Compound  Symmetry  System  experiment  Theory  Remark  Result
cotunnite hafnium oxide  No. 62  under uniaxial strain of -3% in the [010] direction  unstrained HfO2 (phase not stated): smallest direct gap 5.9 eV  HSE06  -  calculated smallest valence-to-conduction band gap at the same k-point 4.598 eV
ScAgSSe  No. 8  -3% equibiaxial strain in (010)  -  HSE06  -  calculated smallest valence-to-conduction band gap at the same k-point 2.381 eV
K2LiScI2Br4  No. 87  +0.75% equibiaxial strain in (110)  -  PBEsol  -  energy relative to the unstrained structure 0.371 meV per atom; ⟨σ_∥⟩ (tension positive) 0.253 GPa
RuIrNi2Al4  No. 25  -  -  PBEsol  without LO-TO splitting  highest Γ-point phonon frequency 384 cm-1
ZrCu2Ni2Ga  No. 44  -  -  PET-OMat-S (machine-learned potential)  -  ΔE_f -0.32 eV per atom
Pb3SnO6  No. 148  -  -  HSE06  -  lowest optical phonon frequency at Γ (imaginary shown as negative) 63.34 cm-1
TiAuZnGa  No. 47  -  -  SG4  -  mean density of states in a window of roughly ±0.2 eV centred on E_F 0.549 states/eV per atom; Fermi-surface average of v_F 4.465 10⁵ m/s
Be2Pb5S4Se3  No. 160  -  -  PET-OMat-S (machine-learned potential)  doubtful: it relaxed to a cell whose proportions differ from the given one's by over 8%  atomic volume 26.8 Å³ per atom
CsKPdH2  No. 160  -  -  AM05  -  ΔE_f -0.30 eV per atom
BaIrNiCu  R3m  -  -  LDA  -  atomic volume 19.8 Å³ per atom
Mg2Hg3Zn3Te8  No. 156  -  -  PBEsol  doubtful  phonon thermal conductivity along the c-axis at room temperature 0.955 W/m-K
KIrS2  No. 164  -  -  AM05  -  atomic volume 20.1 Å³ per atom
iron disilicide  No. 225  +1.2% equibiaxial strain in (001)  unstrained FeSi2 (β, Cmce): band gap 0.85 eV (direct, approximate)  PBEsol+DMFT  -  calculated VBM–CBM gap 0.00 eV
Y4Ru3Pd  P4/mmm  -  -  HSE06  -  mean density of states in a window of roughly ±0.2 eV centred on E_F 0.460 states/eV per atom; arithmetic mean of the Voigt and Reuss shear moduli 51.24 GPa; Young's modulus (Voigt–Reuss–Hill average) 133.7 GPa; elastic constant C11 180.1 GPa; elastic constant C12 95.00 GPa; elastic constant C13 67.33 GPa
W2TiC2Si  No. 8  -  -  PBEsol  -  lowest optical phonon frequency at Γ (imaginary shown as negative) 139.6 cm-1
GaVO4  P2/c  -  -  TASK  doubtful  reciprocal of the direction-averaged inverse hole effective mass 1.191 m0
Ni2AlSi  No. 225  using the Ru2AlSi cell parameters  -  r2SCAN  -  avg. NN distance r_NN 2.541 angstrom; ⟨d⟩ from the Ni site to its 8 NNs 2.541 angstrom
Sn3Si3N8  No. 166  -  -  HISS+SOC  without LO-TO splitting  highest Γ-point phonon frequency 943 cm-1
ZnGe2O5  No. 15  -  -  optB88-vdW  -  average electron effective mass 0.26 m0
Al2Se2S  Cm  -  -  rVV10  -  lowest optical phonon frequency at Γ (imaginary shown as negative) 53.25 cm-1
RbMgBi  No. 129  -  -  r2SCAN  -  atomic volume 35.9 Å³ per atom
orthorhombic germanium selenide  -  -1.5% equibiaxial strain in (001)  unstrained GeSe (Pnma): volume 22.57 Å³/atom (diffraction)  r²SCAN+rVV10  -  atomic volume 23.4 Å³ per atom
TaNbSi3C5  No. 156  at 1.5 GPa  -  r2SCAN  doubtful: the average over energy may be far from the value at the Fermi level itself, and can even change the other way  mean density of states in a window of roughly ±0.2 eV centred on E_F 0.314 states/eV per atom
layered lithium niobite  -  -  -  HSE06  -  calculated smallest valence-to-conduction band gap at the same k-point 2.404 eV